| Compound | Space group | System | observed | Functional | Remark | Result |
|---|---|---|---|---|---|---|
| GaAlN₂ | P3m1 | biaxially strained by +1.6% in the (0001) plane | - | GW (G0W0 from PBE) | - | calculated minimum direct band gap 4.045 eV |
| PbGe5 | P21 | -2% biaxial strain in the (001) plane | - | PBEsol | doubtful | E(ε) − E(0) 6.867 meV atom⁻¹ |
| ZrNBr | - | 2D slab, biaxially strained in plane by -1% | - | r2SCAN+rVV10 | - | IP 6.6 eV |
| Ti₄CN₃ | Pmmm | - | - | LDA | - | density of states N(E) averaged over approximately EF ± 0.2 eV 0.389 states/eV per atom |
| TaCrAlC | P6₃mc | - | - | r2SCAN | - | density of states N(E) averaged over approximately EF ± 0.2 eV 0.507 states/eV per atom |
| InGaAlP₃ | Imm2 | - | - | PBEsol | - | hole effective mass mh* harmonically averaged over directions 0.235 m₀ |
| Fe2AsCl | P-6m2 | - | - | PBEsol | - | V/N 15 Å³ per atom |
| NbPCl | P3m1 | - | - | vdW-DF2 | - | V/N 24 Å³ per atom |
| BaSrMg₄Sb₄ | P3̄m1 | - | - | revPBE | - | CBM effective mass 0.36 m₀ |
| Ga₃Al | P4/mmm | - | - | PET-OMAD-S (machine-learned potential) | - | frequency of the lowest Γ-point optical mode (negative values denote imaginary frequencies) 38.67 cm-1 |
| AlB2-type VB₂ | P6/mmm | - | volume = 7.93 Å³/atom (295 K, diffraction) | revPBE | - | V/N 8 Å³ per atom |
| Mn₂Co₅Pt₃ | P3m1 | - | - | PET-OMat-S (machine-learned potential) | without LO-TO splitting | top zone-centre optical mode 276 cm-1 |